| Crystal | Space group | Case | observed | Functional | Remark | Result |
|---|---|---|---|---|---|---|
| AgMo | Cmmm, orthorhombic | - | - | PET-OMat-S (machine-learned potential) | doubtful: it relaxed to a cell whose proportions differ from the given one's by over 8% | formation enthalpy 0.50 eV per atom |
| InCuSe2 | P6_3/mmc, hexagonal | - | InCuSe2 (I-42d): Poisson's ratio = 0.35 (polycrystal, 295 K, from pulse-echo speeds of sound) | r2SCAN+D4 | - | elastic stiffness c13 42.10 GPa; elastic stiffness c33 194.5 GPa; elastic stiffness c44 0.36 GPa; Poisson's ratio νH in the Hill approximation 0.421 |
| LiIO3 | P63 | +3% uniaxial strain along [0001], other dimensions held | unstrained LiIO3 (P63): electronic permittivity = 3.61 (in the basal plane, measured optical dielectric tensor), refractive index = 1.86 (single crystal); unstrained LiIO3 (α, P63): size of the birefringence = 0.1406 (single crystal, at 1060 nm) | PBEsol | - | lowest optical-branch frequency at the BZ center (negative for an imaginary mode) 100.2 cm⁻¹; mean clamped-ion dielectric constant 3.926; zero-frequency electronic refractive index (directional average) 1.982; birefringence (ne − no) -0.126 |
| GaIn4AlTe3Se3 | - | 2D form, +1.5% biaxial strain in its plane | - | HSE06@PBE | doubtful | electron affinity χ 3.90 eV |
| WSSe | P-3m1 | -1.5% uniaxial strain along [11-20] | WSSe (Janus 2H-type monolayer, P3m1): highest zone-centre phonon = 420 cm⁻¹ (monolayer, 298 K, Raman) | CHGNet 0.3.0+D3(BJ) (machine-learned potential) | without LO-TO splitting | highest optical phonon frequency at Γ 393 cm⁻¹ |
| LiOH | P4/nmm, tetragonal | -0.75% uniaxial strain along [100] | - | LDA | - | calculated direct gap Eg,dir 4.151 eV |
| Al3GaN4 | Pmm2, orthorhombic | - | - | PBEsol | - | cell volume per atom 10.1 Å^3/atom |
| VSi3C4 | P3m1, trigonal | - | - | LDA | - | N(E) within ~0.2 eV of EF 0.359 states/eV per atom; electron spin polarization in an energy window around EF -10.54 %; highest spin magnetic moment among all atomic sites 0.185 μ_B |
| ZnCd2CaO4 | P3m1, trigonal | - | - | PET-OMat-S (machine-learned potential) | - | elastic stiffness c44 18.61 GPa; Poisson's ratio νH in the Hill approximation 0.397; isotropic aggregate VP 4.811 km/s; vt (polycrystal) 1.990 km/s; θD from elastic constants 265.3 K |
| InGaO3 | R3c | -0.8% biaxial strain in the (0001) plane | unstrained InGaO3 (P63/mmc): volume = 11.42 Å³/atom (diffraction) | PBEsol | - | cell volume per atom 10.9 Å^3/atom |
| CdZn4SeTe4 | R-3m | - | - | r2SCAN | - | cell volume per atom 23.4 Å^3/atom |
| TiHfSi4 | F222 | on the lattice of TiVSi4 | - | PBE | - | N(E) within ~0.2 eV of EF 0.314 states/eV per atom |
| SnMnIn2Te4 | I-42m, tetragonal | - | - | HSE03 | - | highest spin magnetic moment among all atomic sites 4.398 μ_B |
| AlBiScLaO6 | R3, rhombohedral | -1.2% uniaxial strain along [1-100] | - | PBE | - | cell volume per atom 13.3 Å^3/atom |
| InKP2S7 | C2, monoclinic | -1.5% biaxial strain in the (001) plane | - | PBEsol | - | strain-induced change in total energy 2.158 meV per atom; average in-plane stress (tensile positive) -0.912 GPa |
| HgCd2SeTe2 | I-4m2, tetragonal | - | - | WC | - | formation enthalpy -0.35 eV per atom |
| Mo2S2SeTe | P3m1 | +1% uniaxial strain along [0001] | - | PBE+D3(BJ) | - | cell volume per atom 19.6 Å^3/atom |
| Co | Fm-3m | +1.5% uniaxial strain along [111] | unstrained Co (Fm-3m): volume = 11.17 Å³/atom (diffraction) | PBE | - | cell volume per atom 11.0 Å^3/atom |
| SiGe | Cm, monoclinic | -1.5% uniaxial strain along [100] | - | HSE06@PBE | doubtful: the step to a band edge, which was taken from another method's bands, may not hold here | calculated direct gap Eg,dir 0.905 eV |
| Ti3LiO4 | Cmmm, orthorhombic | at 20 GPa | - | SevenNet-0 (machine-learned potential) | doubtful: it relaxed to a cell whose proportions differ from the given one's by over 8% | cell volume per atom 8.2 Å^3/atom |
| ZnSnBr6 | - | sheet | - | PBEsol | doubtful | electron effective mass 0.97 m_0 |
| Al4Cu3Ni | Pmmm, orthorhombic | +1.2% uniaxial strain along [100] | - | PW91 | doubtful: the k-mesh, or the interpolation on it, may be too coarse | N(E) within ~0.2 eV of EF 0.223 states/eV per atom |
| TaN | P6_3mc, hexagonal | at 8 GPa | - | PBE | - | lowest optical-branch frequency at the BZ center (negative for an imaginary mode) 75.46 cm⁻¹ |
| ZrHf3O8 | Amm2, orthorhombic | +1.5% biaxial strain in the (001) plane, other dimensions held | - | PBE | - | average nearest-neighbor distance 2.079 angstrom; smallest first-neighbour distance of hafnium 2.074 angstrom; distance from Hf to its farthest first-shell neighbor 2.079 angstrom |
| SnIn4Ag5 | Cm, monoclinic | +2% biaxial strain in the (010) plane | - | PET-MAD-S 1.6 (machine-learned potential) | - | cell volume per atom 21.8 Å^3/atom |
| L12 GaFe3 | - | - | - | PBEsol | - | magnetic moment 1.72 μB/atom |
| PtSnS3Se | - | 2D form | - | PBE | - | lattice parameter a 3.683 angstrom; b 6.360 angstrom; average nearest-neighbor distance 2.457 angstrom; geometric thickness (center to center of the outermost atoms) 2.818 angstrom |
| α-GeSe | - | - | formation enthalpy = -50.3 kJ/mol, or -0.261 eV/atom (298.15 K, fluorine combustion calorimetry) | rVV10 | - | formation enthalpy -0.27 eV per atom |
| Cd6TeS2Se3 | C2, monoclinic | - | - | PET-OMAD-S (machine-learned potential) | without LO-TO splitting | highest optical phonon frequency at Γ 270 cm⁻¹ |
| Ba2Na2H3F3 | P-4m2, tetragonal | at 12 GPa | - | mBJ | - | electron effective mass 0.99 m_0 |
| PbZn2N2 | P2/m | - | - | PBEsol | - | cell volume per atom 14.4 Å^3/atom |
| GeSi2 | C2/m, monoclinic | +3.6% uniaxial strain along [100] | - | GFN1-xTB (tight binding) | - | cell volume per atom 23.2 Å^3/atom |